Task: estimate the HISS result for the (11-20) face of intermetallic Fe2Co3Pd3 (space group P3m1, No. 156) (5.3 Å film).
Answer: net magnetic moment 1.7 μB per atom

Task: estimate the DFT-PBEsol result for Sn2CaGe2O9 (space group C2, No. 5).
Answer: theoretical band gap 2.2 eV

Task: estimate the DFT-r2SCAN result for the (110) surface of TiFe2Si (space group Fm-3m) (9.9 Å film).
Answer: mean distance to the nearest neighbour 2.402 Å, distance between the film's outermost nuclei 8.149 Å and shortest distance between two atoms 2.337 Å

Task: estimate the vdW-DF-cx result for the (010) face of palladium silver sulfide (PdAgS4) (space group P2/c, No. 13) (3.9 Å film).
Answer: work function 5.2 eV

Task: estimate the DFT-PBEsol result for Ir substituting for Ni in FePt2Ni (space group P4/mmm) (1 in 8).
Answer: substitution energy 0.5 eV

Task: estimate the DFT-HSE06 result for Cd substituting for In (6-fold site) in barium indium oxide (Ba2In2O5) (space group Pmm2, No. 25) (12.5% Cd) (remark: doubtful: the k-mesh, or the interpolation on it, may be too coarse).
Answer: theoretical widest gap near the Fermi level 1.110 eV, net spin moment of the cell 0.500 μB and largest spin moment on one atom 0.101 μB
In experiments on Ba2In2O5 (Ima2), the optical gap is 2.94 eV (at an unstated temperature, by diffuse reflectance spectroscopy, on a polycrystal).

Q: What does DFT-PBEsol give for intermetallic Sc4NbCo5 (space group P4/mmm, No. 123)?
A: The formation energy is -0.3 eV per atom.

Task: estimate the DFT-HSE06 result for a neutral Sr-on-Tl antisite (site 2 of 2) in BaSrTl2I6 (space group R3) (30-atom cell).
Answer: mean outward shift of the defect site's first shell of neighbours -0.258 Å and largest shift of a host atom 0.631 Å

Q: What does DFT-PBEsol give for intermetallic MgSc4AgZn2 (space group R-3m, No. 166) (remark: without LO-TO splitting)?
A: The highest zone-center phonon frequency is 287 cm⁻¹.

Task: estimate the PET-OMat-S (machine-learned potential) result for a neutral P-on-Fe antisite in Nb4FeP (space group P4/mcc) (24-atom cell, from the pure elements).
Answer: formation energy -2.3 eV

Q: What does MACE-MPA-0 (machine-learned potential) give for Cu2AgInP2O8 (space group C2/m)?
A: The volume is 13 Å³ per atom.

Task: estimate the DFT-PBEsol result for Ca substituting for Cu (site 2 of 3) in Cu2C3S3 (space group P-1) (1 in 8).
Answer: density of states within about 0.4 eV of the Fermi level 0.252 states/eV per atom

Q: What does DFT-PBEsol give for the (100) face of intermetallic Mn4Co3Ni (space group I4/mmm, No. 139) (10.0 Å film)?
A: The density of states within about 0.2 eV of the Fermi level is 1.164 states/eV per atom, the spin polarisation near the Fermi level is 36.70 % and the largest spin moment on one atom is 3.363 μB.

Q: What does DFT-PBEsol give for intermetallic CaY2Zn2 (space group P4/mbm, No. 127)?
A: The density of states within about 0.2 eV of the Fermi level is 1.221 states/eV per atom, the shear modulus (Hill average) is 18.04 GPa, the Young's modulus (Hill average) is 48.05 GPa, the elastic constant C11 is 70.37 GPa, the elastic constant C12 is 42.58 GPa and the elastic constant C13 is 36.66 GPa.

Task: estimate the WC result for the (110) face of rhodium niobium oxide (RhNbO4) (space group I41md, No. 109) (11.9 Å film).
Answer: electron affinity 6.0 eV

Q: What does optB88-vdW give for Li substituting for Si in cobalt silicide (Co3Si) (space group P63/mmc, No. 194) (25% Li)?
A: The density of states within about 0.4 eV of the Fermi level is 1.320 states/eV per atom, the spin polarisation near the Fermi level is -53.53 %, the net spin moment of the cell is 13.9 μB and the largest spin moment on one atom is 1.397 μB.